Simulation summary

BiMn2VO7 (space group Cm), -1% biaxial strain in the (001) plane
functional: LAK
largest local spin magnetic moment μ_spin: 3.742 Bohr magnetons

Zn4CoGaO7 (space group P63/mmc, hexagonal)
functional: r²SCAN
largest local spin magnetic moment μ_spin: 3.040 Bohr magnetons

Ca2TiRuO6 (space group I4/m, tetragonal), using the Sr2TiRuO6 cell parameters
functional: HSE06
largest local spin magnetic moment μ_spin: 1.199 Bohr magnetons

Li2CoGaF7 (space group Imma)
functional: r²SCAN
largest local spin magnetic moment μ_spin: 2.770 Bohr magnetons

CaMnF2I2 (space group R-3m, rhombohedral)
functional: r²SCAN
largest local spin magnetic moment μ_spin: 4.552 Bohr magnetons

NiCl2, sheet, on the lattice of ZnCl2
functional: HSE06
largest local spin magnetic moment μ_spin: 1.633 Bohr magnetons

Gd2O3 (space group P6/mmm, hexagonal)
functional: LAK
largest local spin magnetic moment μ_spin: 6.710 Bohr magnetons

Mg2MnAs2O9 (space group I4cm, tetragonal)
functional: PBE+U
largest local spin magnetic moment μ_spin: 2.720 Bohr magnetons

ilmenite CoTiO3
functional: r²SCAN
largest local spin magnetic moment μ_spin: 2.670 Bohr magnetons
experiment: ordered moment 3.08 μB (ilmenite, for Co, 1.5 K, neutron powder diffraction)

cubic KMnF3, (001)-layered antiferromagnetic order
functional: PBE
largest local spin magnetic moment μ_spin: 4.891 Bohr magnetons
experiment: KMnF3 (perovskite, Pm-3m): ordered moment 5.1 μB (for Mn, neutron diffraction)

HfVO4 (space group P21, monoclinic), ferromagnetic
functional: mBJ
largest local spin magnetic moment μ_spin: 0.901 Bohr magnetons

Mn2PbBi (space group Amm2, orthorhombic)
functional: PBE
largest local spin magnetic moment μ_spin: 3.430 Bohr magnetons